According to DFT (r2SCAN), monoclinic BaCO3 (#11) has a rms displacement along one axis at 0 K (Ba) of 0.038 Å, a rms displacement along one axis at 0 K (C) of 0.055 Å and a rms displacement along one axis at 0 K (O) of 0.069 Å.
At the DFT (r2SCAN) level, ordered Mg0.5Zn0.5S (#33) shows a powder d of 2.03 pm/V, a largest d with pump and harmonic polarised alike of 3.71 pm/V and a Miller ratio of 0.048 pm/V.
At the DFT (r2SCAN) level, stannite-type GaZn2CuS4 (absolute temperature 300 K) shows a median free path (heat carriers) of 310 nm, a median speed (heat carriers) of 2.9 km/s and a median lifetime (heat carriers) of 100 ps.
According to r²SCAN+rVV10, BeZnTe2 (#115) (absolute temperature 300 K) has a lattice thermal conductivity within one 100 nm grain (a) of 10 W/(m K), a lattice thermal conductivity within one 100 nm grain (b) of 10 W/(m K) and a lattice thermal conductivity within one 100 nm grain (c) of 7.4 W/(m K).
At the r²SCAN+U level, aeschynite-type WCrYO6 (absolute temperature 300 K) shows a lattice thermal conductivity within one 100 nm grain (a) of 3.8 W/(m K), a lattice thermal conductivity within one 100 nm grain (b) of 4.8 W/(m K) and a lattice thermal conductivity within one 100 nm grain (c) of 6.1 W/(m K).
According to DFT (r2SCAN), BeCdS2 (#122) has a strongest Raman line of 301 cm-1, a strongest Raman line percent of area of 50, a strongest Raman line efficiency of 440 ×10⁻⁹ per cm per sr, a total Raman efficiency of 880 ×10⁻⁹ per cm per sr and a mean electronic permittivity of 5.37.
At the DFT (r2SCAN) level, antipolar orthorhombic ZrO2 (absolute temperature 600 K) shows a cubic forces at classical thermal displacements percent of harmonic of 18, a four phonon percent of heat carrying phonons scattering of 5 and a tunnelling percent of conductivity of 17.
According to DFT (r2SCAN), VCrS3 (#11) has a rms displacement along one axis at 298 K (Cr) of 0.072 Å, a rms displacement along one axis at 298 K (V) of 0.080 Å and a rms displacement along one axis at 298 K (S) of 0.078 Å.
At the DFT (r2SCAN) level, Al4Zr3C6 (#166) shows a phonon energy below which half of the resistivity at 77 K lies of 20 meV.
At the r²SCAN + SOC level, holes in tetragonal BaTiO3 (P4mm) shows a Seebeck coefficient at 300 K (doping 1e+18 per cm³) of 644 μV/K, a Seebeck coefficient at 300 K (doping 1e+19 per cm³) of 446 μV/K, a Seebeck coefficient at 300 K (doping 1e+20 per cm³) of 251 μV/K and a Seebeck coefficient at 300 K (doping 1e+21 per cm³) of 78 μV/K.
According to r²SCAN+U+rVV10, Re2MnO8 (#12) has a mean phonon frequency (Mn) of 191 cm-1, a mean phonon frequency (Re) of 199 cm-1 and a mean phonon frequency (O) of 462 cm-1.
At the DFT (r2SCAN) level, CuNi2Ti (#59) shows a phonon energy below which half of the resistivity at 77 K lies of 19 meV.
According to r²SCAN+rVV10 and r²SCAN, Hf(H2PO4)(PO4)·2H2O (#4) has a strongest infrared line of 3081 cm-1, a strongest infrared line's intensity of 2302 km/mol, a total infrared intensity of 20440 km/mol and a highest polar longitudinal frequency of 3628 cm-1.
At the r²SCAN+U+rVV10 level, Mn4CsCl9 (#88) shows a rms displacement along one axis at 0 K (Cs) of 0.053 Å, a rms displacement along one axis at 0 K (Mn) of 0.054 Å and a rms displacement along one axis at 0 K (Cl) of 0.060 Å.
At the r²SCAN + SOC level, free carriers (electrons) in Zn2SrP2 (#164) (remark: The undoped crystal's own electrons and holes change the coefficient by 10 μV/K or more up to 10¹⁸ per cm³ at 900 K, and the second set's often at heavier doping and lower temperature too. Those values hang on the gap, and on giving electrons and holes the same relaxation time. r2SCAN usually makes a gap too narrow. HSE06 gives these bands a gap of 1.45 eV) shows a highest power factor over relaxation time (with a coefficient of at least 100 microvolt per K, 300 K) of 20 ×10¹⁰ W/(m K² s).
At the DFT (r2SCAN) level, cinnabar-type HgSe shows a powder d of 22.5 pm/V, a largest d with pump and harmonic polarised alike of 32.6 pm/V and a Miller ratio of 0.030 pm/V.
At the r²SCAN+U+rVV10 level, FeSn2B2O6 (#12) (remark: without LO-TO splitting) shows a highest zone-center phonon of 1295 cm-1.
At the r²SCAN+U level, Cr2Mg3Si3O12 (#230) (absolute temperature 300 K) shows a median free path (heat carriers) of 3.3 nm, a median speed (heat carriers) of 3.5 km/s and a median lifetime (heat carriers) of 1.0 ps.
According to r²SCAN+rVV10, In2Zn3Te6 (#146) (absolute temperature 300 K) has a lattice thermal conductivity within one 100 nm grain (a) of 1.8 W/(m K), a lattice thermal conductivity within one 100 nm grain (b) of 1.8 W/(m K) and a lattice thermal conductivity within one 100 nm grain (c) of 1.5 W/(m K).
At the DFT (r2SCAN) level, AuNa3O2 (#136) (absolute temperature 300 K) shows a frequency below which heat is carried (50%) of 39 cm-1 and a frequency below which heat is carried (90%) of 203 cm-1.
At the r²SCAN+rVV10 level, HfZr2Se6 (P-3m1) (at 600 K) shows a lattice thermal conductivity of 3.4 W/(m K), an isotopically pure lattice thermal conductivity of 3.4 W/(m K), a lattice thermal conductivity in 100 nm grains of 2.5 W/(m K), a lattice thermal diffusivity of 2.1 mm²/s, an isochoric heat capacity of 1.61 MJ/(m³ K) and a heat capacity weighted anharmonic linewidth percent of frequency of 5.0.
According to r²SCAN+U, Er2Mn2O7 (Fd-3m) has a volume of 10.8 Å³/atom. Measurements on it find a volume of 10.94 Å³/atom (diffraction).
According to DFT (r2SCAN), HfTi3N4 (Cmmm) has a vibrational free energy (50 K) of 68 meV/atom, a vibrational free energy (100 K) of 67 meV/atom, a vibrational free energy (200 K) of 60 meV/atom, a vibrational free energy (298 K) of 46 meV/atom, a vibrational free energy (600 K) of -34 meV/atom and a vibrational free energy (1000 K) of -196 meV/atom.
At the r²SCAN + SOC level, InHg2AgS4 (#8) (remark: The undoped crystal's own electrons and holes change the coefficient by 10 μV/K or more up to 10¹⁹ per cm³ at 300 K, up to 10²⁰ at 600 K and up to 10²⁰ at 900 K, and the second set's often at heavier doping and lower temperature too. Those values, of which some even have their sign reversed, hang on the gap, and on giving electrons and holes the same relaxation time. r2SCAN usually makes a gap too narrow. HSE06 gives these bands a gap of 0.68 eV) shows a undoped conductivity over relaxation time (best conducting, 300 K) of 0.44 ×10¹⁸ per Ω m s, a undoped conductivity over relaxation time (best conducting, 600 K) of 1.7 ×10¹⁸ per Ω m s, a undoped conductivity over relaxation time (best conducting, 900 K) of 3.5 ×10¹⁸ per Ω m s, a undoped conductivity over relaxation time (second, 300 K) of 0.23 ×10¹⁸ per Ω m s, a undoped conductivity over relaxation time (second, 600 K) of 1.1 ×10¹⁸ per Ω m s and a undoped conductivity over relaxation time (second, 900 K) of 2.4 ×10¹⁸ per Ω m s.